Formula, Symmetry, System, Theory, Result, experiment
defect chalcopyrite cadmium gallium telluride, "I-4, No. 82", -0.75% uniaxial deformation along [001], HSE06@PBE, computed lowest direct bandgap 1.681 eV, -
barium gadolinium boride (BaGd2B18), "P4/mmm, No. 123", -, PBE+U, "computed gap between occupied and unoccupied bands at the sampled k-points (may overestimate the band gap, reported as 0 below 0.1 eV) 0.00 eV", -
lanthanum scandate, "P3m1, No. 156", -, GGA-PBEsol, atomic volume 13.6 Å^3/atom, LaScO3 (Pnma): volume 13.31 Å³/atom (diffraction)
galena (PbS), Fm-3m, +0.8% uniaxial strain along [001], GGA-PBE, computed Eg 0.32 eV, "unstrained PbS (Fm-3m): band gap 0.41 eV (powder, diffuse reflectance)"
chromium disilicide, "Fm-3m, No. 225", -, GGA-PBEsol, density of states within about 0.2 eV of the Fermi energy 0.731 states/eV per atom; average vF 4.484 10⁵ m/s; spin polarization around the Fermi energy -9.07 %; largest on-site spin moment 2.299 μB, -
Mn2SnMoO7, Cm, "+2% biaxial strain in the (001) plane, other dimensions held", LDA, largest on-site spin moment 4.243 μB; strain-induced change in total energy 7.318 meV/atom; average in-plane stress (σxx + σyy)/2 (tensile > 0) 4.557 GPa, -
Ge5Si3, Pmm2, "+1.5% uniaxial strain along [100], other dimensions held", LDA, computed lowest direct bandgap 0.531 eV, -
SiSn, Pmma, -, GGA-PBE, atomic volume 27.6 Å^3/atom, -
rubidium gallium copper phosphide (RbGaCuP2), "P-4m2, No. 115", -, LDA, atomic volume 22.9 Å^3/atom, -
Cu-Co-Al compound CuCoAl2, "Fm-3m, No. 225", -, PET-OMat-S (machine-learned potential), polycrystalline longitudinal sound velocity 6.194 km/s; transverse wave speed cT in a polycrystalline solid 3.221 km/s; ΘD (elastic) 463.6 K, -
AlB2N3, "Imm2, No. 44", applied [010]–[001] shear of +2.25%, WC, hole effective mass (harmonic mean over directions) 0.772 m_e; strain-induced change in total energy 3.290 meV/atom; tangential stress 6.438 GPa, -
Ruddlesden-Popper Sr2ZrO4, "I4/mmm, No. 139", -0.5% uniaxial deformation along [110], rigid-ion Morse (force field), strain-induced change in total energy 0.188 meV/atom; σ_uniaxial (tensile > 0) -0.755 GPa, -
NaBiTiSnO6, "R3, No. 146", -3% uniaxial deformation along [11-20], SCAN, computed Eg 2.62 eV, -
PbSiPAs, R3m, -, MACE-MPA-0+D3(BJ) (machine-learned potential), ΔEf 0.10 eV atom⁻¹, -
Au-Co-In compound Au2CoIn, "P3m1, No. 156", -, SevenNet-l3i5 (machine-learned potential), bulk modulus 126 GPa, -
Sr4AlVO8, C2/m, -, GGA-PBE, arithmetic mean of the Voigt and Reuss shear moduli 71.81 GPa; Hill Young's modulus EH 179.7 GPa, -
ordered In0.5Al0.5As, "P-4m2, No. 115", cell parameters taken from InAlP2, PET-OMat-S (machine-learned potential), elastic tensor component C44 35.42 GPa; Voigt-Reuss-Hill Poisson ratio ν_VRH 0.375; polycrystalline longitudinal sound velocity 5.028 km/s; transverse wave speed cT in a polycrystalline solid 2.249 km/s; ΘD (elastic) 264.1 K, -
Pb2SSe, P4/nmm, -, r²SCAN+rVV10, atomic volume 27.6 Å^3/atom, -
TiSi2C3, "P3m1, No. 156", -, AM05, computed lowest direct bandgap 1.126 eV, -
Sn2GeSi, Pmm2, -, PET-OMat-S (machine-learned potential), arithmetic mean of the Voigt and Reuss shear moduli 28.53 GPa; Hill Young's modulus EH 71.48 GPa, -
manganese diboride, "P6/mmm, No. 191", -, GGA-PBEsol, a 2.987 angstrom; c 2.881 angstrom; ρ 5.710 g/cm3; mean nearest-neighbour distance 1.899 angstrom; minimum distance from B to its nearest neighbors 1.725 angstrom; longest B bond length in the first coordination shell 1.725 angstrom, "a = 3.007, c = 3.037 Å (AlB2 type), density 5.34 g/cm³ (hexagonal, theoretical density)"
β-yttrium pyrosilicate, -, -3% equibiaxial strain in (100), SevenNet-l3i5 (machine-learned potential), strain-induced change in total energy 14.38 meV/atom; average in-plane stress (σxx + σyy)/2 (tensile > 0) -5.708 GPa, -
platinum zirconium titanium sulfide (PtZrTiS6), -, two-dimensional (2D) nanosheet, r²SCAN, hole effective mass (harmonic mean over directions) 0.452 m_e, -
Ag-Cu-Sn compound Ag3Cu3Sn2, "Pmm2, No. 25", -, GGA-PBEsol, longest Cu bond length in the first coordination shell 3.065 angstrom, -